## Ba4Ru3O10 (space group Cmce)
RPBE results
spin moment of Ru: 0.89 μB
lab value: ordered moment = 1 μB (for Ru, neutron powder diffraction)